With LDA, we obtain for CuS (space group P42/mmc) (remark: without LO-TO splitting) an ω_max(Γ) of 367 cm⁻¹. As measured, CuS (P63/mmc) has a highest zone-centre phonon of 475 cm⁻¹ (film, Raman spectroscopy). Calculations on In4SbBi3 (space group Amm2) (uniaxially strained by -1.6% along [010]) with PBEsol yield a maximum first-shell bond length around antimony of 3.039 Å and an average transverse strain of 0.715 %. Calculations on TiInO3 (space group R3c) with PBE yield a near-Fermi-level density of states (DOS, window half-width ≈ 0.2 eV) of 0.570 states/eV per atom. With PBEsol, we obtain for V4C3N (space group Pm-3m) a ΔHf of -0.70 eV per atom. With LAK, we obtain for Ta3WO8 (space group Pmmm) (uniaxially strained by +1.6% along [100]) a near-Fermi-level density of states (DOS, window half-width ≈ 0.4 eV) of 0.425 states/eV per atom. Calculations on Pb2LiRbCl6 (space group P4/mmm) with PBE yield a ΔHf of -1.41 eV per atom. Calculations on AlBP2 (space group P3m1) with GW (G0W0@PBE) yield a calculated band-gap energy of 1.10 eV. With optB88-vdW, we obtain for ZnHgPb6S8 (space group P2/m) a calculated band-gap energy of 0.94 eV. With PBEsol, we obtain for HFeO2 (space group Cmcm) (remark: not the ground state) a spin polarization P close to the Fermi level of -17.51 % and a maximum local spin moment of 3.266 μ_B. Experiment gives HFeO2 (Pnma) an ordered moment of 3.64 μB (for Fe, 64.8 K, neutron powder diffraction). With PET-OMat-S (machine-learned potential), we obtain for HgZn5Te6 (space group Pm) a bulk modulus B of 41 GPa. Calculations on Al2CO (space group Ima2) with BLYP (remark: doubtful: it includes the strain energy of another functional's geometry) yield a total energy with respect to the R3m-ordered phase of -70.92 meV atom⁻¹. Calculations on AgRu3 (space group Pm-3m) with PET-OMat-S (machine-learned potential) (remark: without LO-TO splitting) yield an ω_max(Γ) of 215 cm⁻¹. With PBEsol, we obtain for Mn2Sr3O5Br2 (space group I4/mmm) a near-Fermi-level density of states (DOS, window half-width ≈ 0.4 eV) of 0.160 states/eV per atom and a maximum local spin moment of 3.585 μ_B. Calculations on kotoite (Mg3B2O6) with GLLB-SC yield a calculated direct band gap of 9.494 eV. With PBE, we obtain for ZrTi6Co3Pt18 (space group P-3m1) a ΔHf of -0.78 eV per atom. Calculations on a 2D sheet of Al4TeSe2S with PBE+D4 yield a hole effective mass (harmonic mean over directions) of 0.239 m_0. With HSE06@PBE, we obtain for a 2D sheet of SnSSe (biaxial strain ε∥ = +1.5%) (remark: doubtful) an E_vac − E_CBM of 4.99 eV. With SevenNet-l3i5 (machine-learned potential), we obtain for LiNa2CuSe2 (space group P-6m2) (-1% biaxial strain in the (0001) plane) a softest optical mode frequency at q = 0 (negative if unstable) of 54.05 cm⁻¹. With PBE+U, we obtain for Mn2Sr3SbO8 (space group Pmm2) a maximum local spin moment of 3.660 μ_B. Calculations on ZnMgO2 (space group Cm) with PET-OMAD-S (machine-learned potential) yield an average volume per atom of 11.9 A^3/atom. Calculations on NbW (space group Cmmm) with PBEsol (remark: without LO-TO splitting) yield an ω_max(Γ) of 235 cm⁻¹. Calculations on YLaO3 (space group P3m1) (+2.25% biaxial (10-10) strain at constant perpendicular cell length) with PBE yield an energy relative to the unstrained structure of 10.77 meV atom⁻¹ and an average in-plane stress (σxx + σyy)/2 (tensile > 0) of 5.044 GPa. With MACE-MPA-0 (machine-learned potential), we obtain for PtCoFe2 (space group Pmmm) (remark: without LO-TO splitting) an ω_max(Γ) of 218 cm⁻¹. With PBEsol, we obtain for GeSi2N4 (space group P21/m) (ε_biax = -3% in the (001) plane) an average volume per atom of 10.7 A^3/atom.